BEEF-vdW run on α-Zn3P2 finished: E_form = -0.21 eV per atom [experimental value: formation enthalpy -159 kJ/mol, or -0.3296 eV/atom (298 K, relative to white phosphorus)]
r²SCAN run on CuGd2O4 (I4/mmm, No. 139) (remark: in its own antiferromagnetic order) finished: net spin moment = 0.00 μB per atom
B3LYP run on antifluorite Li2Te finished: theoretical Eg^dir = 4.46 eV
SCAN run on Pb2KCl5 (P21/c, No. 14) (remark: it relaxed far from the starting structure; without LO-TO splitting) finished: highest Γ-point phonon frequency = 218 cm-1
r2SCAN+D3 run on InTlP2Se6 (P-1, No. 2) (remark: D3 may have made this false) finished: volume per atom = 26.8 Å³ per atom [experimental value: volume 26.06 Å³/atom (175 K, diffraction)]
revTPSS run on K3SmGa3B12S12I (P6322) finished: a = 13.022 Å, c-axis lattice parameter = 9.247 Å [experimental value: a = 12.921, c = 9.318 Å (293 K, diffraction)]
vdW-DF-cx run on tetragonal BiOBr (P4/nmm) finished: volume per atom = 20.8 Å³ per atom [experimental value: volume 20.64 Å³/atom (diffraction)]
BEEF-vdW run on Be (P63/mmc) finished: volume per atom = 7.9 Å³ per atom [experimental value: volume 8.11 Å³/atom (diffraction)]
BLYP run on CdI2-type MnI2 (remark: it relaxed far from the starting structure) finished: E_form = -0.48 eV per atom [experimental value: formation enthalpy -243 kJ/mol, or -0.84 eV/atom (298 K)]
revPBE run on perovskite CrSmO3 (remark: 4f moments left out) finished: spin moment per Cr atom = 2.30 μB
HSE06, corrected for spin-orbit coupling run on chalcopyrite AlCuTe2 finished: theoretical Eg^dir = 2.02 eV [experimental value: band gap 2.06 eV (chalcopyrite, 300 K)]
r2SCAN, corrected for spin-orbit coupling run on In2Te3 (Imm2) finished: E_form = -0.44 eV per atom [experimental value: In2Te3 (ZnS type, F-43m): formation enthalpy -199 kJ/mol (298 K)]